DFT results

formula, space group, system, experiment, functional, remark, result
BaCaHfZrO₆, "I4̄, #82", -, -, DFT-PBEsol, -, atomic volume 14 Å³/atom
cubic strontium titanate, -, P = 4 GPa, -, DFT-PBEsol, doubtful, softest optical mode frequency at q = 0 (negative if unstable) 65.82 cm⁻¹
ordered In₀.₅Ga₀.₅N, "Pmn2₁, #31", [010] axis strained uniaxially by +2%, -, DFT-PBE, -, cell length a 3.364 Å; lattice parameter b 6.064 Å; c-axis lattice parameter 5.453 Å; crystal density 6.345 g/cm³; avg. NN distance rNN 2.024 Å; smallest first-neighbour distance of gallium 1.964 Å
Sr₂InTaO₆, "C2/m, #12", -, "Sr2InTaO6 (P21/c): band gap 3.84 eV (powder, diffuse reflectance)", DFT-PBE, -, calculated Eg 3.8 eV
CdSnO₂, "P4/nmm, #129", P = 2 GPa, -, optB88-vdW, -, conduction-band effective mass 0.63 m_0
Cu3Au-type Pt₃Zn, -, -, -, RPBE, -, mean density of states in a window of roughly ±0.2 eV centred on EF 0.931 states/eV per atom; Fermi-surface average of vF 4.190 10⁵ m/s
In₅Sb₄Bi, "R3m, #160", +0.8% biaxial strain parallel to (0001), -, PBE+D3(BJ), -, energy relative to the unstrained structure 1.433 meV per atom; mean biaxial stress (tension positive) 0.648 GPa
HgMnTe2, P-4m2, +1.5% biaxial strain in the (001) plane, -, DFT-PBE, -, magnetization M 0.0 μ_B/atom